Calculated properties

We ran optB88-vdW on scheelite strontium tungstate in I41/a, tetragonal and found that its volume is 15 Å³ per atom.
We ran PBE+D3 on CsCdInTe3 in C2/c, monoclinic and found that its volume is 40 Å³ per atom. In experiments on it, the volume is 39.58 Å³/atom (293 K, diffraction).